Calculated properties

wolframite-type scandium niobate, vanadium atom occupying a scandium lattice site, 1/4 substitution by hybrid DFT (HSE06) -> calculated widest gap near the Fermi level 3.103 eV, calculated gap between filled and empty levels 3.103 eV, net spin moment of the cell 2 μB, largest spin moment on one atom 1.668 μB [measured: ScNbO4 (P2/c): optical gap = 4.8 eV (from a fit with excitons, not a Tauc plot, at room temperature, by diffuse reflectance, on a powder)]
InCrO₂ [R3̄m], cobalt atom occupying a chromium lattice site, 1/7 substitution by hybrid DFT (HSE06) (remark: doubtful: the run may have ended in a false, metastable or unconverged electronic or spin state) -> calculated widest gap near the Fermi level 0.528 eV, calculated gap between filled and empty levels 0.528 eV, net spin moment of the cell 18 μB
MgCd₄S₃Se₂ [Cm], mercury atom occupying a cadmium lattice site (site 4 of 4), 1/16 substitution by HISS+SOC -> calculated widest gap near the Fermi level 2.422 eV, calculated gap between filled and empty levels 2.422 eV
CsSnTe2S [P-1] by hybrid DFT (HSE06) -> calculated widest gap near the Fermi level 1.460 eV, calculated gap between filled and empty levels 1.460 eV
CuSiO3 [Pmma], Ca substituting for Cu, 1 in 8 by HSE06+D3(BJ) (remark: not the ground state; doubtful) -> calculated widest gap near the Fermi level 3.900 eV [measured: undoped CuSiO3 (dehydrated dioptase, R-3): band gap = 3.52 eV (powder, 300 K, UV-VIS reflectance)]
WO3 [P4/nmm], Te substituting for W, 1 in 8 by hybrid DFT (HSE06) -> calculated widest gap near the Fermi level 2.154 eV, calculated gap between filled and empty levels 2.154 eV [measured: undoped WO3 (P21/c): band gap = 2.8 eV (approximate)]
MgO₂ (magnesium peroxide) [Pa3̄] by DD-RSH-CAM -> calculated widest gap near the Fermi level 9.462 eV, calculated gap between filled and empty levels 9.462 eV [measured: MgO2 (Pa-3): optical gap = 4.41 eV (nanostructure, UV-Vis absorption)]
Y₃ScO₆ [R3̄], sulfur atom occupying an oxygen lattice site (site 2 of 2), 1/24 substitution by vdW-DF3-opt1 -> calculated widest gap near the Fermi level 3.932 eV, calculated gap between filled and empty levels 3.932 eV
BaMg₂As₂O₈ [R3̄] by PBE0 -> calculated widest gap near the Fermi level 6.468 eV, calculated gap between filled and empty levels 6.468 eV
BaZrSiO5 [C2/c], neutral Ba-on-Zr antisite, 32-atom cell by hybrid DFT (HSE06) -> calculated widest gap near the Fermi level 3.128 eV, calculated gap between filled and empty levels 2.195 eV, net spin moment of the cell 2 μB, largest spin moment on one atom 0.693 μB
keatite (SiO2) [P43212] by PBEsol+SOC -> calculated widest gap near the Fermi level 5.630 eV, calculated gap between filled and empty levels 5.630 eV [measured: SiO2 (phase not stated): band gap = 9.0 eV (300 K)]
kesterite-type copper zinc tin sulfide, hafnium atom occupying a zinc lattice site, 1/5 substitution by r2SCAN+SOC -> calculated widest gap near the Fermi level 0.352 eV, calculated gap between filled and empty levels 0.000 eV
Ga₆PAs₅ [Pmm2], aluminum atom occupying a gallium lattice site (site 3 of 4), 1/12 substitution by hybrid DFT (HSE06) -> calculated widest gap near the Fermi level 1.696 eV, calculated gap between filled and empty levels 1.696 eV
CaGe₂O₅ [P1̄], tungsten atom occupying a germanium lattice site (site 2 of 3), 1/12 substitution by hybrid DFT (HSE06) -> calculated widest gap near the Fermi level 2.907 eV, calculated gap between filled and empty levels 1.482 eV, net spin moment of the cell 2 μB
BaAu₂O₂ [I4₁/amd], neutral oxygen self-interstitial, 30-atom simulation cell by DFT (r2SCAN) (remark: doubtful) -> calculated widest gap near the Fermi level 0.724 eV
ScGeSbTe₄ [Cm], neutral interstitial copper, 42-atom simulation cell by MS-B86bl -> calculated widest gap near the Fermi level 0.228 eV, calculated gap between filled and empty levels 0.000 eV
delafossite silver aluminum oxide [R3̄m], nickel atom occupying an aluminum lattice site, dopant: Ni, 25% by r2SCAN-L -> calculated widest gap near the Fermi level 0.539 eV, calculated gap between filled and empty levels 0.000 eV [measured: undoped AgAlO2 (3-layer polytype, R-3m): band gap = 3.2 eV (powder, diffuse reflectance)]
Ag₃VTe₄ [P4̄3m] by hybrid DFT (HSE06) -> calculated widest gap near the Fermi level 1.297 eV, calculated gap between filled and empty levels 1.297 eV
Li₂TeI₆, antimony atom occupying a tellurium lattice site in a sheet, 1/7 substitution by hybrid DFT (HSE06) -> calculated widest gap near the Fermi level 1.881 eV, calculated gap between filled and empty levels 0.601 eV, net spin moment of the cell 1 μB, largest spin moment on one atom 0.146 μB
CdAl4Sb4S [Cm], Bi substituting for Sb (site 2 of 4), 1 in 12 by GW (G0W0@r2SCAN) -> calculated widest gap near the Fermi level 1.336 eV, calculated gap between filled and empty levels 1.336 eV
LaS₂ (lanthanum disulfide) [Pnma], selenium atom occupying a sulfur lattice site (site 2 of 3), 1/32 substitution by DFT (LDA) -> calculated widest gap near the Fermi level 0.402 eV, calculated gap between filled and empty levels 0.402 eV
RbMnI3 [P63/mmc] by PBE0 -> calculated widest gap near the Fermi level 4.500 eV, calculated gap between filled and empty levels 4.500 eV, largest spin moment on one atom 4.523 μB
In₅GaP₅As [Pmm2], neutral indium-site vacancy (site 3 of 5), 24-atom simulation cell by hybrid DFT (HSE06) -> calculated widest gap near the Fermi level 0.937 eV, calculated gap between filled and empty levels 0.000 eV
AgCd₂GaS₄ [Pmn2₁], aluminum atom occupying a gallium lattice site, 1/4 substitution by PBE0 -> calculated widest gap near the Fermi level 2.985 eV, calculated gap between filled and empty levels 2.985 eV [measured: undoped AgCd2GaS4 (Pmn21): band gap = 2.28 eV (single crystal, 297 K, optical absorption edge)]
Cs₂NiP₂S₆ [P2₁/c], neutral phosphorus on the nickel site, 44-atom simulation cell by hybrid DFT (HSE06) -> calculated widest gap near the Fermi level 1.927 eV, calculated gap between filled and empty levels 1.927 eV, net spin moment of the cell 5 μB, largest spin moment on one atom 1.584 μB
Ga6PAs4Sb [Cm], Pb substituting for Ga (site 1 of 6), 1 in 18 by hybrid DFT (HSE06) -> calculated widest gap near the Fermi level 0.575 eV, calculated gap between filled and empty levels 0.000 eV
β-indium monoselenide by r2SCANh -> calculated widest gap near the Fermi level 1.385 eV, calculated gap between filled and empty levels 1.385 eV [measured: band gap = 1.28 eV]
CdZn₂Se₃, neutral zinc on the cadmium site in a sheet, 36-atom simulation cell by hybrid DFT (HSE06) -> calculated widest gap near the Fermi level 3.158 eV, calculated gap between filled and empty levels 3.158 eV
CaSc₂MoO₆ [R3], neutral scandium on the molybdenum site, 40-atom simulation cell by mBEEF -> calculated widest gap near the Fermi level 2.087 eV, calculated gap between filled and empty levels 0.000 eV
Hf3TiS5Se3 [Cm], Br substituting for Se (next to 2 Hf and 1 Ti), 1 in 9 by rVV10 (remark: doubtful: it relaxed to a cell whose proportions differ from the given one's by over 8%) -> calculated widest gap near the Fermi level 0.503 eV, calculated gap between filled and empty levels 0.000 eV
Rb2NiAs2 [C2/c], Au substituting for Ni, 1 in 6 by hybrid DFT (HSE06) -> calculated widest gap near the Fermi level 1.281 eV, calculated gap between filled and empty levels 0.000 eV
InGaZnO₄ (IGZO) [R3m], gold atom occupying a zinc lattice site, 1/4 substitution by hybrid DFT (HSE06) -> calculated widest gap near the Fermi level 1.533 eV, calculated gap between filled and empty levels 1.533 eV, net spin moment of the cell 1 μB, largest spin moment on one atom 0.532 μB [measured: undoped InGaZnO4 (R-3m): band gap = 3.27 eV (powder, optical gap)]